Calculated properties

[DFT (r2SCAN)] AgPtBa6 [P-31c]: volume = 53.1 Å^3/atom
[hybrid DFT (HSE06)] double perovskite barium magnesium tungstate [Fm-3m]: calculated Eg = 4.35 eV
[DFT (r2SCAN)] Ni3Sc4Li [I4/mmm]: density = 4.63 g/cc, E_compound − E_competing phases = 41 meV/atom, E_coh = 4.27 eV atom⁻¹, density of states at the Fermi level = 0.67 per eV per atom
[HSE06+D3] RbCOF3 (rubidium trifluoromethoxide) [P2_1/c]: calculated minimum direct band gap = 8.25 eV, density = 3.05 g/cc, E_compound − E_competing phases = -2 meV/atom
[r2SCAN+U] Ta2NiMg2O8 [C2/c]: volume = 10.9 Å^3/atom
[HSE06+D3] AgCN [R3m]: calculated minimum direct band gap = 4.89 eV, density = 4.15 g/cc, E_compound − E_competing phases = 581 meV/atom; vs experiment: density 3950 kg/m³, or 3.95 g/cm³ (298 K)
[DFT (r2SCAN)] MgCd3Te4 [I-42m]: volume = 34.8 Å^3/atom
[DFT (r2SCAN)] cubic spinel V2ZnO4: volume = 10.4 Å^3/atom; vs experiment: volume 10.62 Å³/atom (diffraction)
[Boltzmann equation in r2SCAN+U] MoLaO3 [Pnma], temperature: 300: mean phonon Γ/ω at 300 K (r2SCAN+U BTE) = 2.20 %, proportion of κ_lat due to intermode phonon tunnelling at 300 K (Boltzmann transport, r²SCAN+U) = 7.16 %
[r2SCAN+rVV10] Ga2Te5 (digallium pentatelluride) [C2/m], (20-1) face: ionisation energy = 5.07 eV
[r2SCAN+rVV10] BiInSr [P4/nmm]: density = 6.32 g/cc, E_compound − E_competing phases = 147 meV/atom, E_coh = 2.95 eV atom⁻¹, density of states at the Fermi level = 0.38 per eV per atom
[DEVSIM, from AMSET on HSE06's bands] HgBa2S3 [Pnma]: Ion (n-type FET) = 559 μA/μm
[DFT (r2SCAN)] MgBeTe2 [I-42d]: volume = 27.8 Å^3/atom
[Boltzmann equation in r2SCAN, with O's mass set to 4] LuAlO3 (LuAP) [Pnma], temperature: 300, mass of: O, mass: 4.0: directionally averaged κL at 300 K from the r2SCAN phonon BTE with one element's mass altered = 21.89 W m⁻¹ K⁻¹, largest principal value of the r2SCAN BTE lattice thermal conductivity tensor at 300 K with the mass of one element artificially altered = 23.23 W m⁻¹ K⁻¹, r2SCAN BTE phonon thermal conductivity κph in the direction of poorest heat conduction at 300 K, with one element assigned a different mass = 20.58 W m⁻¹ K⁻¹, ratio of maximum to minimum directional lattice thermal conductivity at 300 K from the Boltzmann transport equation with r2SCAN and an altered atomic mass for one element = 1.13, isotopically pure average lattice thermal conductivity at 300 K (r2SCAN, BTE, one element's mass changed) = 21.93 W m⁻¹ K⁻¹, average phonon linewidth-to-frequency ratio at 300 K from the r2SCAN Boltzmann transport equation with the mass of one element modified = 1.04 %
[DFT (r2SCAN)] Ti3GaN2 [P6_3/mmc]: net magnetic moment μ = 0.00 μB/atom
[r2SCAN+DMFT at 600 K with a fixed double counting] face-centered cubic cobalt, double counting: fixed, bands: r2scan, kelvin: 600: relative change in ρ at one-tenth of the assumed scattering rate = 60 %
[DFT (r2SCAN)] BaY2MgO5 [Pnma], (112) surface: surface formation energy = 1.29 J m⁻²
[DFT (r2SCAN)] Mo3Nb4Ti(118) [P4/mmm]: surface formation energy = 2.74 J m⁻²
[r2SCAN+rVV10] Mg3In2Se6 [R3]: lattice thermal conductivity along the a axis at 300 K from the Boltzmann transport equation with r2SCAN = 3.21 W m⁻¹ K⁻¹, phonon thermal conductivity along b at 300 K from r²SCAN Boltzmann transport calculations = 3.21 W m⁻¹ K⁻¹, lattice thermal conductivity along the c axis at 300 K (BTE, r2SCAN) = 3.88 W m⁻¹ K⁻¹, κ-weighted median phonon MFP (r2SCAN, BTE, 300 K) = 80.7 nm, isotopically pure average lattice thermal conductivity at 300 K (r2SCAN, BTE) = 3.48 W m⁻¹ K⁻¹, fractional four-phonon contribution to the inverse lifetime of heat-carrying phonons at 300 K from Boltzmann transport theory at the r2SCAN level = 9.0 %
[DFT (r2SCAN)] PdTl2 [I4/mcm]: volume = 22.5 Å^3/atom; vs experiment: volume 21.58 Å³/atom (diffraction)
[DFT (r2SCAN)] β-tin(100) [I4_1/amd]: workfunction = 4.19 eV; vs experiment: work function 4.4 eV ((100) face)
[r2SCANh] ordered HgSe0.75S0.25 [P-43m]: ΔHf = -0.27 eV atom⁻¹
[hybrid DFT (HSE06)] PdNdCl [P-3m1] (remark: 4f levels left out): calculated Eg = 1.04 eV
[DFT (r2SCAN)] Pd5Fe4 [I4/mmm]: ΔHf = -0.09 eV atom⁻¹